Computed values

## trigonal Sn₃SSeTe in P3m1, no. 156, neutral interstitial Se, 24-atom cell, from the pure elements
DFT (LDA) results
remark: doubtful: it includes the strain energy of another functional's geometry
formation energy E_f: 1.2 eV

## trigonal VSe₂ (vanadium selenide) in P-3m1, no. 164
rev-vdW-DF2 results
density of states N(E) averaged over approximately EF ± 0.2 eV: 0.800 states/eV per atom
avg. Fermi velocity vF: 2.977 10⁵ m/s

## rock-salt ScAs in Fm-3m, no. 225, neutral As monovacancy, 32-atom cell, Sc-rich
SevenNet-0 (machine-learned potential) results
formation energy E_f: -0.1 eV

## triclinic Mo₂W₂S₇Te in P1, no. 1, P-on-S substitution (site 7 of 7), 1 in 14
r²SCAN+SOC results
remark: doubtful: it includes the strain energy of another functional's geometry
substitution energy E_sub: 1.8 eV

## rhombohedral ZrHfCN in R3m, no. 160, S-on-N substitution, 1 in 7
DFT-PBEsol results
density of states N(E) averaged over approximately EF ± 0.4 eV: 0.256 states/eV per atom

## LaYAl2O6 in R32
DFT-PBE results
remark: doubtful: the cell and its end members may not have kept one structure
energy of mixing ΔE_mix (reference states: LaAlO₃ and YAlO₃, both in space group R-3c): 14.74 meV per atom

## w-BN
HSE06@PBE results
computed minimum direct band gap: 9.915 eV
experimental value: BN (hexagonal (layered), P63/mmc): smallest direct gap 6.42 eV (film, 300 K, photocurrent excitation spectroscopy)

## Mg2TiSnO6 in R3
DFT-PBEsol results
harmonic mean of the directional hole effective masses: 1.575 m_0

## trigonal AgInS₂ (silver indium sulfide) in P3m1, no. 156
DFT-PBE results
density of states N(E) averaged over approximately EF ± 0.4 eV: 0.164 states/eV per atom

## LiPSe2 in Cc, neutral Se vacancy (2-fold site), under +2.4% of biaxial strain in the (100) plane (on the ordered crystal's own axes), 32-atom cell, from the pure elements
PBEsol+D3(BJ) results
remark: doubtful: it includes the strain energy of another functional's geometry
formation energy E_f: 1.7 eV

## trigonal ScYAlN₃ (scandium yttrium aluminum nitride) in P3m1, no. 156, (11-20) surface, 4.7 Å film
DFT (LDA) results
average nearest-neighbor distance ⟨dNN⟩: 2.037 Å
slab thickness between the outermost nuclei: 3.431 Å
separation of the closest pair of atoms: 1.848 Å

## tetragonal RbCd₄As₃ (rubidium cadmium arsenide) in P4/mmm, no. 123
MACE-MPA-0 (machine-learned potential) results
formation energy per atom: -0.2 eV/atom

## hexagonal YAuGe (yttrium gold germanide) in P6₃mc, no. 186, (11-20) surface, 4.4 Å film
DFT-PBEsol results
remark: doubtful
density of states N(E) averaged over approximately EF ± 0.2 eV: 0.425 states/eV per atom

## tetragonal ReMoO₆ (rhenium molybdenum oxide) in P4mm, no. 99, F-on-O substitution (next to 2 Re), 16.7% F
AM05 results
density of states N(E) averaged over approximately EF ± 0.4 eV: 0.296 states/eV per atom

## ScAlCTe in R3m, neutral Sc vacancy, 28-atom cell
r²SCANh results
computed maximum gap around the Fermi energy: 1.352 eV
computed occupied-unoccupied gap: 1.352 eV
net spin magnetisation per cell: 3 Bohr magnetons
largest local spin magnetic moment μ_spin: 0.329 Bohr magnetons

## trigonal Al₃P₂As in P3m1, no. 156, neutral interstitial P, under -1.2% of biaxial strain in the (0001) plane ({111} on the underlying cubic axes), 24-atom cell
rSCAN results
net spin magnetisation per cell: 1 Bohr magnetons
largest local spin magnetic moment μ_spin: 0.244 Bohr magnetons